{"formula": "zincblende BN", "xc": "HSE03", "computed min. direct gap [eV]": 10.34, "experimental value": "BN (hexagonal (layered), P63/mmc): smallest direct gap 6.42 eV (film, 300 K, photocurrent excitation spectroscopy)"}
{"formula": "NaSrSb", "sg": "P-62m, #189", "xc": "r2SCAN", "m_e* [mₑ]": 0.26}
{"formula": "zincblende Si0.5Ge0.5", "case": "at a pressure of 1 GPa", "xc": "PBEsol", "hole eff. mass (directional harmonic avg.) [mₑ]": 0.149}
{"formula": "W3Ag", "sg": "Cmmm", "xc": "PBE", "density of states within about 0.2 eV of the Fermi energy [states/eV per atom]": 0.649, "⟨v_F⟩ [10⁵ m/s]": 5.094}
{"formula": "AuPd2In", "sg": "P3m1, #156", "xc": "PBEsol", "remark": "without LO-TO splitting", "highest-frequency Γ mode without LO–TO splitting [cm⁻¹]": 212}
{"formula": "WRu2Ag", "sg": "Fm-3m, #225", "xc": "r2SCAN+SOC", "ΔH_f [eV/atom]": 0.4}
{"formula": "ferroelectric LiNbO3", "xc": "PET-OMAD-S (machine-learned potential)", "bulk elastic modulus [GPa]": 110, "experimental value": "bulk modulus 112 GPa"}
{"formula": "breithauptite (NiSb)", "case": "ε_[0001] = +3%, uniaxial", "xc": "SevenNet-l3i5 (machine-learned potential)", "remark": "without LO-TO splitting", "highest-frequency Γ mode without LO–TO splitting [cm⁻¹]": 208}